Computed values

Q: What does DFT-PBEsol give for Cs2AgInCl6 double perovskite (space group Fm-3m) (remark: doubtful)?
A: The ε(0) is 9.9.

Task: estimate the rev-vdW-DF2 result for Pb2OS (space group P-4m2, no. 115).
Answer: average volume per atom 22.7 Å³/atom

Task: estimate the DFT-PBE result for lead copper sulfide (PbCuS2) (space group P4/mmm, no. 123) (in the unit cell of PbCuSe2).
Answer: average DOS within approximately ±0.2 eV of the Fermi level 0.755 states/eV per atom and ⟨vF⟩ 3.995 10⁵ m/s

Q: What does PET-MAD-S 1.6 (machine-learned potential) give for Zn4Hg2Se3Te3 (space group P3m1, no. 156)?
A: The average volume per atom is 27.8 Å³/atom.

Q: What does MACE-MPA-0 (machine-learned potential) give for ordered Ga0.75Al0.25As (space group Cm, no. 8) ((010) biaxial strain, ε = -4.5%)?
A: The average volume per atom is 22.5 Å³/atom.

Q: What does WC give for InBPAs (space group P3m1)?
A: The average DOS within approximately ±0.4 eV of the Fermi level is 0.386 states/eV per atom.

Task: estimate the r2SCAN+D3(BJ) result for ZrPtAs2Cl2 (space group P2/m) (at 6 GPa).
Answer: average DOS within approximately ±0.2 eV of the Fermi level 0.315 states/eV per atom

Q: What does DFT-PBE give for ZrN (space group F-43m) (on the lattice of NbN)?
A: The calculated bandgap energy is 0.00 eV.
As measured, unstrained ZrN (Fm-3m) has a band gap of 0 eV (a metal, no gap).

Task: estimate the DFT-PBE result for ordered Sn0.875Si0.125 (space group P3m1, no. 156) ((10-10) biaxial strain, ε = +1.5%).
Answer: average volume per atom 35.2 Å³/atom

Q: What does DFT (LDA) give for ordered Hg0.5Mg0.5Se0.25S0.25Te0.5 (space group Pmm2, no. 25)?
A: The enthalpy of formation is -0.61 eV atom⁻¹.

Q: What does MACE-MPA-0 (machine-learned potential) give for potassium lanthanum tantalum oxide (KLa2TaO6) (space group P2_1/c, no. 14) (remark: doubtful)?
A: The B0 is 101 GPa.

Q: What does DFT-PBE give for PdCuSnBi intermetallic (space group Pmm2, no. 25)?
A: The calculated bandgap energy is 0.00 eV.

Q: What does DFT (LDA) give for titanium vanadium cobalt silicide (TiVCo2Si2) (space group P2_1/m, no. 11)?
A: The average volume per atom is 11.9 Å³/atom.

Q: What does DFT (LDA) give for wurtzite MgO (space group P63mc) (remark: doubtful: it includes the strain energy of another functional's geometry)?
A: The ΔE relative to the B1 phase is 138.6 meV per atom.

Q: What does optB86b-vdW give for Co3Fe intermetallic (space group R-3m, no. 166)?
A: The average DOS within approximately ±0.2 eV of the Fermi level is 1.152 states/eV per atom, the ⟨vF⟩ is 2.882 10⁵ m/s, the DOS spin polarization near EF is -47.04 % and the maximum spin magnetic moment on a single atom is 2.217 Bohr magnetons.

Q: What does DFT-r2SCAN give for TaTiSiGe (space group Pmmn, no. 59) ((100) biaxial strain, ε = +2.4%)?
A: The unit-cell parameter a is 3.527 angstrom, the unit-cell edge length b is 4.744 angstrom, the cell length c is 7.702 angstrom, the density is 8.491 g/cc, the average nearest-neighbor distance is 2.576 angstrom and the minimum first-shell coordination distance d_min of Si is 2.543 angstrom.

Task: estimate the DFT-PBEsol result for tetragonal ZrOS (space group P4/nmm) (-3% uniaxial strain along [110], other dimensions held).
Answer: average nearest-neighbor distance 2.336 angstrom, minimum first-shell coordination distance d_min of O 2.159 angstrom and maximum first-shell O–neighbour separation r_max 2.159 angstrom

Task: estimate the MS2 result for ordered HgSe0.5Te0.5 (space group Amm2, no. 38).
Answer: average DOS within approximately ±0.2 eV of the Fermi level 0.317 states/eV per atom and ⟨vF⟩ 7.117 10⁵ m/s

Q: What does SCAN give for SbVSe4 (space group P-6m2, no. 187) (↑↓↑↓ spin stacking of (0001) planes)?
A: The average DOS within approximately ±0.4 eV of the Fermi level is 0.388 states/eV per atom and the maximum spin magnetic moment on a single atom is 1.262 Bohr magnetons.

Task: estimate the DFT-PBE result for barium zirconium lead oxide (Ba2ZrPbO6) (space group P4/mmm, no. 123) ((001) biaxial strain, ε = +3%).
Answer: unit-cell parameter a 4.423 angstrom, cell length c 8.418 angstrom, density 6.747 g/cc, average nearest-neighbor distance 2.324 angstrom, minimum first-shell coordination distance d_min of Zr 2.050 angstrom and maximum first-shell Zr–neighbour separation r_max 2.211 angstrom

Q: What does PET-MAD-S 1.6 (machine-learned potential) give for a two-dimensional structure of ordered GeS0.5Se0.5 (under an in-plane biaxial strain of +4.8%) (remark: doubtful: it relaxed to a cell whose proportions differ from the given one's by over 8%)?
A: The lowest zone-centre optic mode frequency (negative when imaginary) is 90.31 cm⁻¹.

Q: What does PET-OMAD-S (machine-learned potential) give for PbSi2CGe2 (space group Cm, no. 8)?
A: The B0 is 75 GPa.

Q: What does DFT-r2SCAN give for ordered Si0.5Sn0.5 (space group Fm-3m, no. 225)?
A: The D(EF) is 0.512 states/eV per atom and the ⟨vF⟩ is 12.90 10⁵ m/s.

Task: estimate the GFN1-xTB (tight binding) result for ordered GaP0.125As0.75Sb0.125 (space group Pmm2, no. 25) ((001) biaxial strain, ε = -2%).
Answer: E_strain 5.348 meV per atom and mean biaxial stress (tension positive) -1.802 GPa

Q: What does DFT-PBE give for a two-dimensional structure of ordered Mo0.5W0.5Se2?
A: The electron affinity χ is 3.76 eV.

Q: What does DFT (LDA) give for ordered GaTe0.25Se0.25S0.5 (space group P3m1, no. 156)?
A: The calculated bandgap energy is 0.21 eV.

Task: estimate the DFT-PBE result for Sn2SiGeO8 (space group Immm) (-2.25% biaxial strain in the (001) plane, other dimensions held).
Answer: average electron effective mass 0.27 m₀

Q: What does DFT-PBE give for NiCu5 (space group P4/mmm) (-0.5% uniaxial strain along [100])?
A: The average volume per atom is 11.6 Å³/atom.

Q: What does DFT-PBEsol give for Na2O (space group Fm-3m) (+2.4% biaxial strain in the (110) plane)?
A: The density is 2.357 g/cc, the average nearest-neighbor distance is 2.393 angstrom, the minimum first-shell coordination distance d_min of Na is 2.393 angstrom, the maximum first-shell Na–neighbour separation r_max is 2.449 angstrom and the εzz (z normal to the (110) plane) is -1.453 %.
When unstrained Na2O (fluorite, Fm-3m) is measured, the density is 2.39 g/cm³ (X-ray).

Task: estimate the DFT-PBEsol result for Ba6SiGeO10 (space group I-42m) (-1% biaxial strain in the (110) plane).
Answer: average electron effective mass 0.51 m₀

Task: estimate the PBEsol+D3(BJ) result for ordered Mg0.5Cd0.5S0.75Se0.25 (space group Cmmm, no. 65) (remark: without LO-TO splitting).
Answer: highest Γ-point phonon frequency 315 cm⁻¹

Task: estimate the PET-OMAD-S (machine-learned potential) result for A15 GaMo3 ((110) biaxial strain, ε = -1.2%).
Answer: average volume per atom 14.6 Å³/atom
In experiments on unstrained GaMo3 (Pm-3n), the volume is 15.06 Å³/atom (40 K, diffraction).